{"compound": "BaPbZr2O6", "space_group": "Amm2", "system": "+1.2% biaxial strain in the (001) plane", "method": "PET-OMat-S (machine-learned potential)", "mean atomic volume [Å3/atom]": 15.3}
{"compound": "anatase-type SnO2", "space_group": "I41/amd", "method": "PBE", "harmonic average of the effective mass of holes over crystal directions [m_e]": 4.375}
{"compound": "GeSi4C5", "space_group": "I-4", "system": "on the lattice of SnSi4C5", "method": "HSE06@PBE", "theoretical band gap [eV]": 2.38}
{"compound": "La2NiSiTe6", "space_group": "P4/mmm", "method": "HSEsol", "theoretical band gap [eV]": 0.00}
{"compound": "NaInClBr", "space_group": "P4mm", "method": "PBEsol", "density [g cm⁻³]": 4.133, "average nearest-neighbor distance ⟨dNN⟩ [Å]": 3.068, "a-axis lattice constant [Å]": 3.651, "lattice parameter c [Å]": 7.630, "mean Na-site bond distance (CN = 14) [Å]": 3.378}
{"compound": "Cs4TiSnCl12", "space_group": "P4/mmm", "system": "at 2 GPa", "method": "HSEsol", "theoretical lowest direct bandgap [eV]": 3.617}
{"compound": "manganous sulfide", "space_group": "P6_3/mmc", "system": "at 2.5 GPa", "method": "PET-OMat-S (machine-learned potential)", "mean atomic volume [Å3/atom]": 14.4, "expt.": "MnS (F-43m) at ambient pressure: volume 21.95 Å³/atom (diffraction)"}
{"compound": "2H-tungsten(IV) selenide", "system": "-1.2% biaxial strain in the (0001) plane", "method": "PBE+D3(BJ)", "out-of-plane strain ε⊥ for the (0001) orientation [%]": 0.471}
{"compound": "demicheleite-(Cl) (bismuth thiochloride)", "system": "+3% uniaxial strain along [001]", "method": "GLLB-SC", "theoretical lowest direct bandgap [eV]": 3.278, "expt.": "unstrained BiSCl (Pnma): band gap 1.9 eV (powder)"}
{"compound": "InGaSe2", "system": "sheet, +0.8% uniaxial strain along a shortest lattice vector", "method": "HSE06@PBE", "remark": "doubtful", "EA [eV]": 3.88}
{"compound": "NdFeNi4", "space_group": "P-6m2", "system": "-3.6% uniaxial strain along [0001], other dimensions held", "method": "MACE-MPA-0 (machine-learned potential)", "energy difference ΔE with respect to the unstrained lattice [meV/atom]": 16.36, "uniaxial normal stress (compression negative) [GPa]": -10.59}
{"compound": "AgSbSSe", "space_group": "R3m", "method": "PBE", "remark": "doubtful: it includes the strain energy of another functional's geometry", "ΔHf [eV atom⁻¹]": -0.07}
{"compound": "Fe5Co4Pd", "space_group": "P4/mmm", "system": "+1% biaxial strain in the (001) plane, other dimensions held", "method": "PBEsol", "theoretical band gap [eV]": 0.00}
{"compound": "NbCr3C4", "space_group": "C2/m", "system": "no spin", "method": "rev-vdW-DF2", "remark": "doubtful: it includes the strain energy of another functional's geometry", "E − E(FM start) [meV per Cr atom]": 35.30}
{"compound": "ordered Ga0.25Al0.75N", "space_group": "Cm", "system": "-0.5% biaxial strain in the (001) plane", "method": "PBEsol", "effective mass of electrons [m_e]": 0.27}
{"compound": "lead zirconate titanate 50/50", "space_group": "Pmm2", "method": "PBE", "a-axis lattice constant [Å]": 4.022, "b lattice parameter [Å]": 7.971, "lattice parameter c [Å]": 4.468, "density [g cm⁻³]": 7.529, "average nearest-neighbor distance ⟨dNN⟩ [Å]": 2.039, "min. Pb–1NN distance [Å]": 2.479}